[OFR2] MnPt2 in I41/amd: magnetic moment = 0.00 μB per atom
[LAK] Ca2RhZnO6 in C2/m, no. 12, pressure: 2.5 GPa: magnetic moment = 0.30 μB per atom
[r2SCAN] plutonium monosilicide in Pnma, no. 62: magnetic moment = 2.94 μB per atom; vs expt.: saturation moment per atom 0.165 μB (saturation magnetisation)
[OFR2] ZrTiCo2 in Fm-3m: magnetic moment = 0.47 μB per atom